orthorhombic zinc silicon nitride; PBE+D3(BJ); electron effective mass m* 0.34 m0
Sb4PI (#99); DFT (LDA); density of states within about 0.2 eV of the Fermi energy 0.493 states/eV per atom
SnSi9 (#82); DFT-PBEsol (remark: without LO-TO splitting); maximum zone-center phonon frequency (no LO-TO splitting) 497 1/cm
cubic perovskite KZnF3 (Pm-3m), -2.4% uniaxial strain along [001]; DFT (r2SCAN); lowest q = 0 optical phonon frequency ν_opt (minus sign if imaginary) 133.9 1/cm; average electronic part of the relative permittivity 2.275; long-wavelength refractive index n_∞ averaged over polarisation directions 1.508; birefringence Δn (n_e − n_o) -0.002; vs expt.: unstrained KZnF3 (Pm-3m): electronic permittivity = 2.17 (single crystal, infrared reflectivity at room temperature), refractive index = 1.53 (at 589 nm)
MnPtAs (#216); DFT-PBE (remark: without LO-TO splitting); maximum zone-center phonon frequency (no LO-TO splitting) 195 1/cm
Ge2As2Te5 (P-3m1), -1.2% biaxial strain in the (0001) plane; rev-vdW-DF2; volume 28.1 Å^3/atom
GeSi3C3Sn (#5), biaxial ε_∥ = +1.5%, (001) plane; DFT-PBEsol (remark: doubtful: the gap is so narrow that the bands may be inverted); directionally averaged hole effective mass (harmonic mean) 0.463 m0
NaLiAs2Se4 (#8), under uniaxial strain of +1% in the [010] direction; PET-OMAD-S (machine-learned potential); E_strain 0.541 meV per atom; longitudinal stress in uniaxial tension (+) or compression (−) 0.800 GPa